Crystal, Symmetry, System, Functional, Remark, Highest zone-center phonon frequency [cm⁻¹], observed
MgZnO2, "P-6m2, hexagonal", [1-100] axis strained uniaxially by -1%, DFT-PBEsol, without LO-TO splitting, 514, -
Sr2CuO3, Immm, -, DFT-PBEsol, without LO-TO splitting, 529, -
SbIn, Pm-3m, on the lattice of RhIn, DFT-PBEsol, without LO-TO splitting, 235, unstrained SbIn (F-43m): highest zone-centre phonon 184.8 cm⁻¹
VWCS, "R3m, rhombohedral", -, PET-MAD-S 1.6 (machine-learned potential), without LO-TO splitting, 675, -
InGaAlP3, "P3m1, trigonal", -, GFN1-xTB (tight binding), without LO-TO splitting, 379, -
rock-salt SrS, -, -, DFT-PBEsol, without LO-TO splitting, 185, zone-centre TO phonon 194 cm⁻¹ (NaCl type)
Zr3MoAl2N2, "P3m1, trigonal", -, MACE-MPA-0 (machine-learned potential), without LO-TO splitting, 447, -
alpha-Ta2C, "P-3m1, trigonal", "-3.6% biaxial strain parallel to (0001), zero out-of-plane strain", DFT-PBEsol, without LO-TO splitting, 727, -
hcp Ag, "P63/mmc, hexagonal", [1-100] axis strained uniaxially by +3%, DFT-PBEsol, without LO-TO splitting, 178, -
D022 TiAl3, "I4/mmm, tetragonal", "(001) biaxial strain, ε = -0.75%", DFT-PBEsol, without LO-TO splitting, 361, -
rhombohedral Sb, "R-3m, rhombohedral", "+2% biaxial strain parallel to (0001), zero out-of-plane strain", SevenNet-0 (machine-learned potential), without LO-TO splitting, 131, "Sb (R-3m): highest zone-centre phonon 150 cm⁻¹ (at room temperature, by Raman spectroscopy, on crystalline antimony of 99.999% purity)"
w-BN, "P63mc, hexagonal", -, PET-OMat-S (machine-learned potential), without LO-TO splitting, 1111, "BN (hexagonal, AA' stacking, P63/mmc): highest zone-centre phonon 1366 cm⁻¹ (Raman spectroscopy)"
zinc-blende BeSe, F-43m, -, DFT (LDA), without LO-TO splitting, 520, "BeSe (F-43m): highest zone-centre phonon 501 cm⁻¹ (film, Raman scattering)"
In2GaAs2Sb, "I-4m2, tetragonal", -, MACE-MPA-0 (machine-learned potential), without LO-TO splitting, 215, -
cubic diamond (C), -, "+1.6% strain along the [001] axis, no transverse cell relaxation", RPBE, without LO-TO splitting, 1263, "unstrained C (diamond, Fd-3m): highest zone-centre phonon 1332 cm⁻¹ (single crystal, T2g, Raman)"
AlB2-type VB2, -, -, DFT-PBEsol, without LO-TO splitting, 945, -